Simulation summary

r²SCAN+rVV10 predicts that ZnScInTe3 (Pnma) has a volume of 30 Å³ per atom.
DFT (r2SCAN) predicts that MoRuSi (Pnma) has a volume of 14 Å³ per atom.
r²SCAN+rVV10 predicts that Rb2GdTmS4 (P-3m1) has a volume of 27 Å³ per atom.
DFT (r2SCAN) gives La3Ir2Zn4 (C2/m) a volume of 22 Å³ per atom.
r²SCAN+rVV10 gives MnVTe4 (P2/m) a volume of 27 Å³ per atom.
DFT (r2SCAN) predicts that Hf2Co3Zn (R-3m) has a volume of 14 Å³ per atom.
DFT (r2SCAN) gives CuSc2NpO8 (C2/m) (remark: Its Cu is formally divalent, but has no moment here. Opposed spins weren't tried, and may lie lower and have a far wider gap, so this state and its values may be false) a volume of 12 Å³ per atom.
DFT (r2SCAN) gives Ca6Pd5Zn (Immm) a volume of 22 Å³ per atom.
r²SCAN+U gives Li5MoO5 (C2/m) a volume of 9 Å³ per atom.
r²SCAN+rVV10 gives Ca6SbSe4 (Cmcm) a volume of 28 Å³ per atom.
DFT (r2SCAN) gives Y6RhCu5 (Cmmm) a volume of 21 Å³ per atom.
DFT (r2SCAN) gives Ti6FeIr (I4/mmm) a volume of 16 Å³ per atom.
DFT (r2SCAN) predicts that PtScTaO6 (P4_2nm) has a volume of 12 Å³ per atom.
DFT (r2SCAN) predicts that CaAu2F8 (P4/mcc) has a volume of 16 Å³ per atom.
DFT (r2SCAN) predicts that TaMn2Pd8 (C2/m) has a volume of 15 Å³ per atom.
DFT (r2SCAN) predicts that Ba2PuZrO6 (Fm-3m) has a volume of 16 Å³ per atom.
r²SCAN+rVV10 predicts that FrCeAuTe3 (Cmcm) has a volume of 36 Å³ per atom.
DFT (r2SCAN) gives Sr2Al7 (P-3m1) a volume of 22 Å³ per atom.
r²SCAN+rVV10 gives TmH2Br (R-3m) a volume of 15 Å³ per atom.
DFT (r2SCAN) predicts that CuAl (P4/nmm) has a volume of 13 Å³ per atom. Measurements on CuAl (C2/m) find a volume of 14.03 Å³/atom (diffraction).
DFT (r2SCAN) gives NbRuPtCu (Pmmm) a volume of 14 Å³ per atom.
DFT (r2SCAN) gives La2Ag2Sn (P4/mbm) a volume of 27 Å³ per atom.
DFT (r2SCAN) predicts that Fe(N2H4)(PO4) (Pccn) has a volume of 9 Å³ per atom. Measurements on it find a volume of 8.72 Å³/atom (293 K, diffraction).
r²SCAN+U+rVV10 predicts that HgCoCl4 (P-42c) has a volume of 27 Å³ per atom.